Calculations on Si at the Zn position in LN-type ZnTiO3 (1 out of 8) with hybrid DFT (HSE06) yield a calculated max. energy gap near EF of 3.552 eV, a calculated E_gap (HOMO-LUMO) of 0.000 eV, a net spin magnetization integrated over the cell of 2 μB and a largest local spin magnetic moment μ_spin of 0.396 μB. When undoped ZnTiO3 (R-3) is measured, the band gap is 3.1 eV.

With DFT (PBEsol), we obtain for rhombohedral Sc3Rh4Cu (R-3m) a density of states within about 0.4 eV of the Fermi energy of 0.425 states/eV per atom.

With DFT (PBEsol), we obtain for hexagonal SeO3 (P6322) an average volume per atom of 9.3 Å³/atom. In experiments on SeO3 (P-421c), the volume is 15.32 Å³/atom (diffraction).

With r2SCAN0, we obtain for monoclinic SrAgAuSnS4 (C2) an average volume per atom of 24.9 Å³/atom.

Calculations on tetragonal Ba3O2 (I41md) with DFT (PBEsol) yield an average volume per atom of 35.6 Å³/atom.

Calculations on Au at the Mg position in orthorhombic Mg2GaSbN4 (Pmn21) (1 out of 8) with DFT (PBEsol) yield a net spin magnetization integrated over the cell of 1 μB and a largest local spin magnetic moment μ_spin of 0.245 μB.

With hybrid DFT (HSE06), we obtain for neutral interstitial Au in trigonal Y3Pt2Au3 (P31m) (24-site supercell) a density of states within about 0.4 eV of the Fermi energy of 0.444 states/eV per atom.

With DFT (r2SCAN), we obtain for the tetragonal CaIr4Si2 (001) surface (P42/mnm) (9.6 Å thick film) a workfunction of 4.62 eV.

Calculations on a neutral In vacancy in AgZn4In (F-43m) (24-atom cell, from the pure elements) with OFR2 (remark: doubtful: it includes the strain energy of another functional's geometry) yield a defect formation energy of -0.03 eV.

With DFT (PBEsol), we obtain for a neutral vacant O site (site 7 of 8) in triclinic NiTeO2 (P1) (32-site supercell) a largest local spin magnetic moment μ_spin of 1.107 μB.

With hybrid DFT (HSE06), we obtain for the hexagonal Y3PtAu2In3 (10-10) surface (P-62m) (6.6 Å thick film) (remark: doubtful) a density of states within about 0.2 eV of the Fermi energy of 0.832 states/eV per atom.

With hybrid DFT (HSE06), we obtain for Hg at the Zn position (site 1 of 2) in orthorhombic ordered Mg0.4Cd0.2Zn0.4O (Imm2) (1 out of 10) a unit cell dimension a of 3.315 Å, a length of lattice vector b of 3.320 Å, a length of lattice vector c of 23.36 Å, a doped-site bond distance d_avg, averaged over the 4 nearest neighbours of 2.237 Å and a volumetric strain based on volume per atom of 1.522 %.